Computed values

KNaTa2O6 in Fm-3m by r2SCAN → average electron effective mass 0.42 m_e
Al4As3InNP in Cm by TASK → directionally averaged hole effective mass (harmonic mean) 0.414 m_e
MgNb2O6 (magnesium metaniobate) in Pbcn by PBEsol → mean atomic volume 11.3 Å³/atom; vs experimental value: volume 11.31 Å³/atom (diffraction)
Bi2GeSe4 in R-3m, under an applied pressure of 1.5 GPa by HSE06 → computed Eg 0.68 eV
AlPt2Y in R-3m by MS-B86bl (remark: doubtful: it includes the strain energy of another functional's geometry) → E_form -1.15 eV per atom
C2Ta2Zr in Immm by LDA (remark: doubtful: it includes the strain energy of another functional's geometry) → E_form -0.72 eV per atom
HgMgTe4Zn2 in P3m1 by LDA → mean atomic volume 30.3 Å³/atom
CdHg5Te6 in P3m1 by r2SCAN+rVV10 → computed Eg 0.00 eV
L12 Fe3Pt in Pm-3m, (111) plane strained biaxially by +1.5% by MEAM (force field) → E(ε) − E(0) 5.779 meV atom⁻¹, direction-averaged in-plane stress σip (positive for tension) 4.712 GPa
ScNb2Zn in P4/mmm by PET-OMat-S (machine-learned potential) (remark: doubtful: the cell is unstable against strain in DFT) → K0 116 GPa
orthorhombic NiGe in Pnma, +1.5% uniaxial strain along [010] by r2SCAN → electron-phonon resistivity at 300 K 11.0 μΩ-cm; vs experimental value: NiGe (Pnma): resistivity 22 μΩ cm (film, 295 K)
CTiV in P4/nmm by PBEsol → (ρλ)_ab 8.692 10⁻¹⁶ Ω m², product of resistivity and electron mean free path along the c direction 10.87 10⁻¹⁶ Ω m², polycrystalline Poisson's ratio ν (Hill average) 0.263, isotropic aggregate VP 8.451 km/s, vt (polycrystal) 4.793 km/s, elastic Debye temperature θD 705.6 K